Compound	Space group	System	experimental value	Functional	Remark	Result
tetragonal ZrRuPtSi2	I-4m2	-	-	WC	-	density of states within about 0.2 eV of the Fermi energy 0.382 states/eV per atom
body-centered tetragonal indium	-	+1% (110) biaxial strain	unstrained In (I4/mmm): plasma energy = 10.9 eV (unrestricted Drude plus two-Lorentz fit)	r2SCAN	-	density of states within about 0.2 eV of the Fermi energy 0.405 states/eV per atom; average band velocity magnitude at EF 16.18 10⁵ m/s; free-carrier plasma energy averaged over all directions 10.73 eV; direction-averaged resistivity scaling figure of merit (ρ0λ) 7.281 10⁻¹⁶ Ω m²; mean in-plane stress σ∥ (positive = tensile) -0.289 GPa
B2 ScAg	Pm-3m	uniaxially strained by +1% along [001]	-	PBE	-	density of states within about 0.2 eV of the Fermi energy 0.871 states/eV per atom; average band velocity magnitude at EF 4.279 10⁵ m/s; free-carrier plasma energy averaged over all directions 4.816 eV; intraband plasma energy for polarisation parallel to the basal plane 4.795 eV; c-axis Drude plasma frequency 4.857 eV; direction-averaged resistivity scaling figure of merit (ρ0λ) 10.68 10⁻¹⁶ Ω m²
cubic TiTaNb2	Fm-3m	-	-	WC	-	density of states within about 0.2 eV of the Fermi energy 1.867 states/eV per atom; average band velocity magnitude at EF 4.057 10⁵ m/s
trigonal SrZn2Sb2	P-3m1	+4.5% (0001) biaxial strain	-	LAK	doubtful	density of states within about 0.2 eV of the Fermi energy 0.043 states/eV per atom
trigonal Ti3MoAl2N2	P3m1	-	-	PBEsol	-	density of states within about 0.2 eV of the Fermi energy 0.432 states/eV per atom
rhombohedral Y2B	R-3m	cell parameters taken from Y2C	-	r2SCAN	-	density of states within about 0.2 eV of the Fermi energy 1.607 states/eV per atom; average band velocity magnitude at EF 1.943 10⁵ m/s; free-carrier plasma energy averaged over all directions 3.150 eV; intraband plasma energy for polarisation parallel to the basal plane 3.505 eV; product of resistivity and electron mean free path in the ab plane 9.343 10⁻¹⁶ Ω m²
cubic Cu3Pt	Fm-3m	-	-	PBE	-	density of states within about 0.2 eV of the Fermi energy 0.324 states/eV per atom; average band velocity magnitude at EF 7.445 10⁵ m/s